First-principles data

crystal; symmetry; system; method; remark; result; experiment
BiIn₃Se₆; No. 11; (0 1 0) surface plane, 6.2 Å thick layer; HSE06; -; theoretical direct band gap 1.348 eV; -
Cu₂ZnSnSeTe₃; No. 8; (0 1 0) surface plane, 8.5 Å thick layer; HSE06; -; theoretical direct band gap 1.847 eV; -
KF; Pm-3m; -; PBEsol; -; theoretical direct band gap 6.626 eV; KF (rock-salt, Fm-3m): band gap 11.0 eV (approximate)
BiF₂Cl; -; thin (001)-oriented layer, roughly 14 angstroms thick, using the ordered phase's crystallographic axes; HSE06; -; theoretical direct band gap 4.633 eV; -
GaS (gallium(II) sulfide); No. 12; isolated sheet, number of layers: 2; r2SCAN+D3(BJ); -; theoretical direct band gap 2.636 eV; bulk GaS (P63/mmc): smallest direct gap 2.79 eV (powder, diffuse reflectance)
Bi₃AsS₃; No. 11; (0 1 0) surface plane, 4.1 Å thick layer; PBEsol; -; theoretical direct band gap 1.005 eV; -
MgCd₂Te₃; No. 36; -; HSE06; -; theoretical direct band gap 2.079 eV; -
CdHg₂S₃; No. 44; -; r2SCAN; -; theoretical direct band gap 0.337 eV; -
ordered Mg₀.₅Zn₀.₅O; No. 59; (1 0 0) surface plane, 9.0 Å thick layer; HSE06; -; theoretical direct band gap 2.418 eV; Mg0.5Zn0.5O (alloy, P63mc): band gap 4.5 eV (film)
16H polytype of cadmium iodide; No. 186; isolated sheet, number of layers: 3; HSE06+D3; -; theoretical direct band gap 3.539 eV; CdI2 (4-layer polytype, P-3m1): smallest direct gap 3.6 eV (film, 150 nm, 295 K, optical absorption)
CaSnO₃ (calcium stannate); No. 148; (10-11) surface plane, 18.2 Å thick layer; HSE06; -; theoretical direct band gap 3.844 eV; -
YAgSSe; No. 4; -; HSE06; -; theoretical direct band gap 1.938 eV; -
KAlS₂; No. 15; (0 0 1) surface plane, 7.6 Å thick layer; HSE06; -; theoretical direct band gap 4.041 eV; -
BeZn₂Se₂Te; No. 156; (11-20) surface plane, 4.0 Å thick layer; HSE06; -; theoretical direct band gap 3.619 eV; -
VCoSi; No. 166; -; HISS; -; "theoretical direct band gap 1.243 eV; orientationally averaged effective hole mass (harmonic average) 0.791 m_e"; -
zinc-blende ZnPo; -; (1 1 0) surface plane, 20.0 Å thick layer; HISS; -; theoretical direct band gap 1.268 eV; -
2H delafossite copper aluminum oxide; -; (10-10) surface plane, 7.4 Å thick layer; N12-SX; -; theoretical direct band gap 3.743 eV; -
Cs₂PbF₆; No. 164; (11-20) surface plane, 12.8 Å thick layer; HISS+SOC; -; theoretical direct band gap 6.500 eV; -
AlGeO₃; No. 162; (10-10) surface plane, 16.8 Å thick layer; WC; -; theoretical direct band gap 3.120 eV; -
PbSn₄Se₅; No. 12; (1 0 0) surface plane, 6.1 Å thick layer; HSE06; doubtful: the cells may differ in a second way, such as a distortion that only some of them made, so their differences needn't come from the stated change; theoretical direct band gap 1.138 eV; -
Rb₂CdCl₂Br₂; No. 139; -; r2SCAN+D4; -; theoretical direct band gap 3.609 eV; -
ordered GaP₀.₅As₀.₅; No. 29; (1 1 0) surface plane, 9.6 Å thick layer; PBEsol; -; theoretical direct band gap 0.589 eV; GaP0.5As0.5 (alloy, F-43m): smallest direct gap 2.04 eV (polycrystal, 1e+17 carriers per cm³, 300 K, electroreflectance)
orthorhombic BeSiN2; Pna21; (100) surface, 10.0 Å film; PBEsol; -; theoretical direct band gap 2.446 eV; -
Al4NP3; R3m; (11-20) surface, 3.7 Å film; PBEsol; -; theoretical direct band gap 2.324 eV; -
Ba₂YNbO₆ (BYNO); No. 225; (1 1 0) surface plane, 5.9 Å thick layer; PBEsol; -; theoretical direct band gap 2.426 eV; bulk Ba2YNbO6 (Fm-3m): band gap 3.8 eV (powder, diffuse reflectance)
TaMoReSe₆; No. 8; isolated sheet, number of layers: 3; HSE06+D3; -; theoretical direct band gap 1.458 eV; -
TiSnS3Se; Imm2; (110) surface, 10.1 Å film; r2SCAN; -; theoretical direct band gap 0.799 eV; -
AgPS; Pnma; (100) surface, 5.9 Å film; HISS; -; theoretical direct band gap 1.304 eV; -
ordered Sn₀.₅Ge₀.₅; No. 51; (0 0 1) surface plane, H-capped slab of thickness 6.2 Å; r2SCAN; -; theoretical direct band gap 0.903 eV; -
Ca₂MgO₃; No. 71; -; HSEsol; -; theoretical direct band gap 5.755 eV; -
CaPdSeO₆; No. 149; (11-20) surface plane, 5.0 Å thick layer; HSE06; -; theoretical direct band gap 2.407 eV; -
SrI₂ (strontium iodide); No. 166; isolated sheet, number of layers: 3; mBEEF; -; theoretical direct band gap 5.188 eV; -